At the HSE06 level, V2Co3Ni in Cmmm (at 10 GPa) shows a density of states within about 0.2 eV of the Fermi level of 0.657 states/eV per atom.
According to WC, cubic Ag3Ga in No. 221 has a density of states within about 0.2 eV of the Fermi level of 0.331 states/eV per atom and a mean Fermi velocity of 10.81 10⁵ m/s.
At the vdW-DF3-opt2 level, tetragonal NbZrN in No. 129 shows a density of states within about 0.2 eV of the Fermi level of 0.677 states/eV per atom.
At the LDA level, tetragonal VNb in No. 129 shows a density of states within about 0.2 eV of the Fermi level of 1.457 states/eV per atom and a mean Fermi velocity of 3.946 10⁵ m/s.
According to LAK, Mo2N in P-31m (on the lattice of Nb2N) has a density of states within about 0.2 eV of the Fermi level of 0.712 states/eV per atom.
According to HSE06, tetragonal Mn3Co4Ge in No. 139 (+1.6% (100) biaxial strain, out-of-plane dimension fixed) has a density of states within about 0.2 eV of the Fermi level of 0.440 states/eV per atom, a spin polarisation near the Fermi level of -38.28 % and a largest spin moment on one atom of 3.935 μB.
According to PBEsol, trigonal HfNbInC in No. 164 has a density of states within about 0.2 eV of the Fermi level of 0.272 states/eV per atom, a shear modulus (Hill average) of 106.0 GPa, a Young's modulus (Hill average) of 259.5 GPa, an elastic constant C11 of 308.8 GPa, an elastic constant C12 of 79.40 GPa and an elastic constant C13 of 89.72 GPa.
At the AM05 level, WC-type niobium mononitride shows a density of states within about 0.2 eV of the Fermi level of 0.124 states/eV per atom, a Drude plasma energy (mean over directions) of 1.710 eV, a Drude plasma energy (in the basal plane) of 1.810 eV, a resistivity times mean free path, ρλ (mean over directions) of 55.45 10⁻¹⁶ Ω m², a resistivity times mean free path, ρλ (in the basal plane) of 49.80 10⁻¹⁶ Ω m² and a resistivity times mean free path, ρλ (along c) of 71.71 10⁻¹⁶ Ω m². As measured, NbN (Fm-3m) has a plasma energy of 7.17 eV (film, 295 K, Drude-Lorentz fit to published optical spectra) and a plasma energy of 10.6 eV (film, ellipsometry).
At the MS1 level, cubic W6MoSn in No. 200 (cell parameters taken from Nb6MoSn) (remark: doubtful) shows a density of states within about 0.2 eV of the Fermi level of 0.597 states/eV per atom.
According to r²SCAN, tetragonal ScMgPt2Al in No. 119 has a density of states within about 0.2 eV of the Fermi level of 0.501 states/eV per atom.
According to PBEsol+SOC, CeNi2B2C in I4/mmm has a density of states within about 0.2 eV of the Fermi level of 0.979 states/eV per atom.
At the HSE06 level, orthorhombic W4MoC5 in No. 38 shows a density of states within about 0.2 eV of the Fermi level of 0.106 states/eV per atom.